Computed values

DFT-PBEsol run on Ru2PtCu2Al3 (space group Cmm2) finished: volume = 13.4 Å³/atom
DFT (r2SCAN) run on NaTlInNbTe4 (space group I222) finished: volume = 34.8 Å³/atom
DFT-PBEsol run on HfTiZnCu (space group P4mm) finished: volume = 15.7 Å³/atom
DFT (r2SCAN) run on ordered AgAlSe1.5Te0.5 (space group C2) (remark: doubtful: two programs disagree under PBEsol) finished: volume = 26.1 Å³/atom
DFT-PBEsol run on ordered AlP0.25As0.5Sb0.25 (space group I-42m), [100] axis strained uniaxially by +2% finished: volume = 23.8 Å³/atom
hybrid DFT (HSE06) run on Ni3Sn4 (space group C2/m) finished: volume = 17.6 Å³/atom [lab value: volume = 17.86 Å³/atom (diffraction)]
PET-OMAD-S (machine-learned potential) run on HfZr3Ir4As4 (space group P-43m) finished: volume = 18.9 Å³/atom
DFT (LDA) run on CuAu-I-type MnPd finished: volume = 13.5 Å³/atom [lab value: volume = 14.84 Å³/atom (diffraction)]